Within HSE06@PBE, NaLiSe in P4/nmm is found to have a calculated min. direct gap of 3.429 eV.
Within r2SCAN+rVV10, TaRuSi in Cmcm is found to have a D(E) averaged from about 0.2 eV below to about 0.2 eV above E_F of 0.559 states/eV per atom.
Within r2SCAN+D3(BJ), Sc8LiMg3 in Cm is found to have a formation energy of 0.01 eV atom⁻¹.
Within PET-OMat-S (machine-learned potential), Ag2HfAs2 in P-3m1 is found to have a polycrystalline shear modulus in the Voigt-Reuss-Hill approximation of 36.95 GPa, a polycrystalline Young's modulus (Hill) of 97.60 GPa, a C11 of 146.7 GPa, a C12 of 72.72 GPa, a C13 of 68.75 GPa and a C33 of 111.7 GPa.
Within HSEsol, Nb3V2Cr in Cmmm (remark: doubtful: the cell and its end members may not have kept one structure) is found to have an enthalpy of mixing ΔH_mix from the Cmmm end members V5Cr and Nb5Cr of 30.10 meV per atom.
Within DFT-HSE06, Ca4AsSbO in I4mm is found to have an atomic volume of 24.4 Å³/atom.
Ca4AsTe2Cl in I4/mmm was studied in AK13, where its mean high-frequency relative permittivity equals 4.966 and its polarization-averaged long-wavelength refractive index equals 2.228.
Within DFT-r2SCAN, Ca3ZnAl3Ga2 in P-62m is found to have a ρ_calc of 3.534 g cm⁻³, a ⟨d_NN⟩ of 2.839 Å, an a-axis lattice constant of 7.145 Å, a cell parameter along the c axis of 4.315 Å and an average Ga-site bond length (9 nearest neighbors) of 2.955 Å.
ordered Ta0.5Nb0.5F4 in Cmmm was studied in HSE06+D3(BJ), where its polycrystalline shear modulus in the Voigt-Reuss-Hill approximation equals 32.28 GPa, its polycrystalline Young's modulus (Hill) equals 77.93 GPa, its highest zone-center phonon frequency of the computed cell equals 680.4 1/cm, its enthalpy of mixing ΔH_mix from the I4/mmm end members NbF4 and TaF4 equals -50.74 meV per atom and its Poisson's ratio (Hill) equals 0.207.
Within DFT-PBEsol, BAl3PSb3 in R3m is found to have a formation energy of 0.23 eV atom⁻¹.
CaAu2GeS4 in I222 was studied in LAK, where its harmonic average of the effective mass of holes over crystal directions equals 0.613 m_e.
In the lab, FeAl (Pm-3m) shows a band gap of 0 eV (metallic, no gap). FeAl in Pm-3m was studied in GW (G0W0@PBEsol), where its calculated electronic band gap equals 0.00 eV.
Li2Bi2O2SSe in P4mm was studied in r2SCAN+D3(BJ), where its formation energy equals -1.26 eV atom⁻¹.
When InN (F-43m) is measured, the highest zone-centre phonon is 457 cm⁻¹ (film, Raman scattering). Within optB88-vdW, rock salt InN ([110] axis strained uniaxially by -1.5%) (remark: without LO-TO splitting) is found to have a highest phonon wavenumber at q = 0 (without LO–TO splitting) of 280 1/cm.
Mg5Ag in R32 (same cell size and shape as Mg5In) was studied in HISS, where its D(E) averaged from about 0.2 eV below to about 0.2 eV above E_F equals 0.264 states/eV per atom.
Ga6N5As in P31m was studied in DFT-HSE06, where its calculated min. direct gap equals 2.181 eV and its harmonic average of the effective mass of holes over crystal directions equals 0.445 m_e.
In the lab, Li2O (Fm-3m) shows a static permittivity of 8.1 (single crystal, 298 K). anticotunnite Li2O was studied in r2SCAN+D3(BJ)-ATM, where its static ε_r equals 12.5.
As measured, HfS2 (P-3m1) has a band gap of 2.06 eV (an indirect gap, at 20 K, by optical transmittance and thermoreflectance, on a single crystal). 1T-HfS2 in P-3m1 (-3% uniaxial strain along [11-20]) was studied in QSGW, where its calculated electronic band gap equals 1.99 eV.
ordered SrNiRuSi1.5Ge0.5 in C2 (under biaxial strain of -1.5% in the (001) plane) was studied in DFT-r2SCAN, where its D(E) averaged from about 0.2 eV below to about 0.2 eV above E_F equals 0.346 states/eV per atom, its energy relative to the unstrained structure equals 4.788 meV per atom and its mean in-plane normal stress in the tension-positive convention equals -3.029 GPa.
Ce3YO in Pm-3m (at 0.5 GPa) was studied in DFT-HSE06, where its calculated electronic band gap equals 0.00 eV.
Na2WO4 in I-42m was studied in DFT-HSE06, where its calculated min. direct gap equals 6.487 eV.
Hg6S5Se in R3m was studied in DFT-r2SCAN, where its formation energy equals -0.23 eV atom⁻¹.
RuCu2Al in F-43m was studied in HSE12s, where its C44 equals 111.8 GPa and its Poisson's ratio (Hill) equals 0.324.
WMoO6 in R3m (+2% uniaxial strain along [0001]) was studied in DFT-r2SCAN, where its lowest q = 0 optical phonon frequency ν_opt (minus sign if imaginary) equals -51.82 1/cm.
CaCd2Al2Se6 in P1 was studied in DFT-PBEsol, where its harmonic average of the effective mass of holes over crystal directions equals 1.227 m_e, its polycrystalline shear modulus in the Voigt-Reuss-Hill approximation equals 10.76 GPa, its polycrystalline Young's modulus (Hill) equals 28.87 GPa, its Poisson's ratio (Hill) equals 0.341 and its polycrystalline longitudinal sound velocity equals 3.233 km/s.
Zn5MgS6 in C2/m was studied in SevenNet-0 (machine-learned potential), where its polycrystalline shear modulus in the Voigt-Reuss-Hill approximation equals 31.68 GPa, its polycrystalline Young's modulus (Hill) equals 83.99 GPa, its Poisson's ratio (Hill) equals 0.326, its polycrystalline longitudinal sound velocity equals 5.245 km/s, its polycrystalline transverse sound velocity equals 2.667 km/s and its elastic-constant Debye temperature T_D equals 346.8 K.
In the lab, GaAl2N3 (alloy, P63mc) shows a band gap of 4.87 eV (film, optical transmittance and reflectance). Within r2SCAN0, GaAl2N3 in P3m1 ([0001] axis strained uniaxially by -3%) is found to have a calculated min. direct gap of 5.657 eV.
ordered Ba0.5Sr0.5Mg2 in Imm2 (same cell size and shape as BaSrAl4) was studied in HISS, where its calculated electronic band gap equals 0.00 eV.
Within DFT-HSE06, Ba2AgN in R3m is found to have a calculated min. direct gap of 1.106 eV.
Within DFT-PBEsol, KRhTe2 in R-3m (remark: doubtful) is found to have a static ε_r of 18.8.
Within DFT-r2SCAN, Ga3P2Sb in I-4m2 (remark: doubtful: the differences between the cells may be largely numerical noise or rounding) is found to have a lowest q = 0 optical phonon frequency ν_opt (minus sign if imaginary) of 70.78 1/cm.
Within DFT-PBEsol, ordered In0.5Al0.5Se in Cc is found to have an a-axis lattice constant of 9.698 Å, a lattice parameter b of 8.676 Å, a cell parameter along the c axis of 6.439 Å, a ρ_calc of 4.823 g cm⁻³, a ⟨d_NN⟩ of 2.540 Å and an interaxial angle β in the conventional cell of 130.4 deg.